DFT results

NaCdPO₄ (No. 82), (100)-plane biaxial strain: +3% by DD-RSH-CAM => theoretical bandgap 7.72 eV
wurtzite GaP, under 1 GPa by RS-DDH => theoretical bandgap 2.12 eV [measured: GaP (P63mc): band gap = 2.19 eV (nanostructure, film, 10 K, photoluminescence excitation)]
Ta₃ZrW₂ (No. 123), uniaxial strain ε = +1% along [001] by hybrid DFT (HSE06) => theoretical bandgap 0.00 eV
InGa₃P₃Sb (No. 160), constrained to the InAl₃P₃Sb lattice by hybrid DFT (HSE06) => theoretical bandgap 0.32 eV